Computed values

AlGa₂As₂Sb in #156, tellurium substituting for arsenic (site 1 of 4), 1 in 12 / r²SCAN (remark: doubtful) / substitutional energy 0.76 eV
V₂Sr₃AsO₇ in #8, close pair / r²SCAN-L (remark: doubtful: it includes the strain energy of another functional's geometry) / pair interaction energy (negative = attractive) -2.245 eV
TiAl3-type Pd3In in I4/mmm, Ag substituting for In, 1 in 8 / HSE / N(E) within ~0.4 eV of EF 0.328 states/eV per atom
ZnCu₂GeTe₄ in #82, iridium substituting for copper (site 2 of 2), 1 in 8 / SCAN+rVV10 (remark: doubtful: it includes the strain energy of another functional's geometry) / substitutional energy 1.42 eV
(1 1 0) InCu₂Mn surface in #225, 8.6 Å film / SCAN+rVV10 / work function 4.49 eV
AlRh₂Ti in #139, neutral rhodium vacancy, 32-atom cell, from the pure elements / mBEEF (remark: doubtful: it includes the strain energy of another functional's geometry) / E_f 2.78 eV
In5N2PAs2 in Imm2, neutral N vacancy, 30-atom cell, from the pure elements / MACE-MPA-0 (machine-learned potential) / E_f 0.46 eV
TeO3 in P6322, neutral H interstitial, 48-atom cell / HSE / computed largest energy gap near the Fermi level 1.581 eV / computed HOMO-LUMO energy gap ΔEHL 0.000 eV; vs lab value: undoped TeO3 (VF3-type rhombohedral (phase I, beta-TeO3), R-3c): band gap = 3.25 eV (powder)
Si₈C₇Ge in #25 / r²SCAN-L / N(E) within ~0.4 eV of EF 0.065 states/eV per atom
Mg3SnSe4 in I-42m / GGA-PBEsol (remark: doubtful) / CBM effective mass 0.57 m₀
AlCu₃ in #194 / r²SCAN / N(E) within ~0.4 eV of EF 0.292 states/eV per atom
(0 1 0) RbCl₂F surface in #8, 9.2 Å film / HSE / computed band gap Eg 4.34 eV